Calculated properties

hexagonal Gd1 K1 Po2 [P6₃/mmc] / r²SCAN / electron effective mass: 0.48 m₀
TiSi2C3 [P3m1] / r²SCAN / Hill-averaged shear modulus GH: 95.09 GPa / Young's modulus (Voigt–Reuss–Hill average): 246.6 GPa / C11: 407.7 GPa / C12: 105.8 GPa / C13: 86.84 GPa
orthorhombic Al3 As4 Ga5 Sb4 [Amm2], -3% uniaxial strain along [100] / r²SCAN / maximum first-shell bond length around antimony: 2.635 angstrom / average transverse strain: 0.673 %
orthorhombic hafnium vanadium nitride (HfV₃N₄) [Pmm2] / PBEsol+DMFT / calculated band gap: 0.00 eV
trigonal C1 Si1 [P3m1], +3% biaxial strain in the (11-20) plane / GGA-PBEsol / V/N: 10.9 Å^3/atom [experiment: unstrained C1 Si1 (R3m): volume 10.33 Å³/atom (diffraction)]
Ca3MgO4 [Cmmm], +1.6% uniaxial strain along [001] / r²SCAN / lattice parameter along the a axis: 6.584 angstrom / lattice constant b: 9.287 angstrom / length of lattice vector c: 3.354 angstrom / density: 3.376 g/cm³ / mean nearest-neighbor separation: 2.294 angstrom / shortest Ca–neighbor distance in the first coordination shell: 2.323 angstrom
hexagonal yttrium nitride (YN) [P6₃/mmc], +3% shear strain between [1-100] and [11-20] / GGA-PBEsol / energy relative to the unstrained structure: 0.862 meV/atom / shearing stress (τ): 0.549 GPa
wurtzite CdSe [P63mc] / r²SCAN (remark: without LO-TO splitting) / highest phonon wavenumber at q = 0 (without LO–TO splitting): 184 1/cm
orthorhombic intermetallic Zr₃Ga₅ [Pmmm] / HSE / density of states within about 0.2 eV of the Fermi energy: 0.400 states/eV per atom / Hill-averaged shear modulus GH: 71.87 GPa / Young's modulus (Voigt–Reuss–Hill average): 176.5 GPa / ν (Hill average): 0.228 / polycrystalline longitudinal elastic wave velocity vl: 5.337 km s⁻¹ / polycrystalline shear wave velocity: 3.169 km s⁻¹
NaGaO2 [I-42d], -3% biaxial strain in the (100) plane, other dimensions held / GGA-PBEsol / energy relative to the unstrained structure: 13.19 meV/atom / mean in-plane normal stress in the tension-positive convention: -5.802 GPa
monoclinic Ag3 F7 Si1 [Cm], +3% biaxial strain in the (100) plane / GGA-PBEsol / V/N: 14.1 Å^3/atom
hexagonal titanium telluride (Ti₂Te) [P6₃/mmc] / optB88-vdW / minimum optical phonon frequency ω_min at the Γ point (imaginary modes negative): 72.93 1/cm
tetragonal Ge1 Mo1 O8 Sc2 [I4̄] / mTASK (remark: doubtful) / orientationally averaged effective hole mass (harmonic average): 3.050 m₀
tetragonal strontium gold antimonide (Sr₂AuSb) [P4/mmm] / r²SCAN / density: 6.686 g/cm³ / mean nearest-neighbor separation: 3.416 angstrom / lattice parameter along the a axis: 5.549 angstrom / length of lattice vector c: 3.984 angstrom / shortest interatomic distance involving Au: 3.416 angstrom
orthorhombic Pb2 Se1 Te1 [Pmmn] / HSE / calculated direct gap Eg,dir: 0.879 eV [experiment: PbSe0.5Te0.5 (alloy, Fm-3m): band gap 0.3 eV (300 K, optical gap)]
orthorhombic intermetallic Ti₃Zr [Cmmm], on the lattice of Sc3Zr / BLYP / magnetization M: 0.00 μB per atom
monoclinic lead cadmium sulfide (Pb₃CdS₄) [C2/m] / HSE / minimum optical phonon frequency ω_min at the Γ point (imaginary modes negative): 46.17 1/cm
BaCuO2 [Cmcm] / GGA-PBEsol (remark: without LO-TO splitting) / highest phonon wavenumber at q = 0 (without LO–TO splitting): 568 1/cm
Mg2HfTiAg8 [Immm] / HSE03 / V/N: 17.8 Å^3/atom
PbCd3Se3Te [Pmm2], +3% biaxial strain in the (010) plane, other dimensions held / r2SCAN+rVV10 / calculated direct gap Eg,dir: 1.874 eV
stibnite Sb2S3 [Pnma], +2% uniaxial strain along [001] / HSE06+D3 / calculated band gap: 1.90 eV [experiment: unstrained Sb2S3 (orthorhombic stibnite, Pnma): band gap 1.7 eV (single crystal, optical absorption)]
rhombohedral lead cadmium tin sulfide (Pb₂CdSn₂S₅) [R3̄m], -0.75% biaxial strain in the (0001) plane / HSE / calculated direct gap Eg,dir: 0.675 eV
rhombohedral niobium carbide (Nb₃C₂) [R3m] / PET-OMAD-S (machine-learned potential) / Hill-averaged shear modulus GH: 41.88 GPa / Young's modulus (Voigt–Reuss–Hill average): 117.7 GPa / C11: 373.9 GPa / C12: 113.2 GPa / C13: 128.5 GPa / C33: 374.3 GPa
rhombohedral Al1 B1 N2 [R3m], +1.6% uniaxial strain along [0001], other dimensions held / GGA-PBEsol / energy relative to the unstrained structure: 4.244 meV/atom / uniaxial tensile stress (negative in compression): 10.40 GPa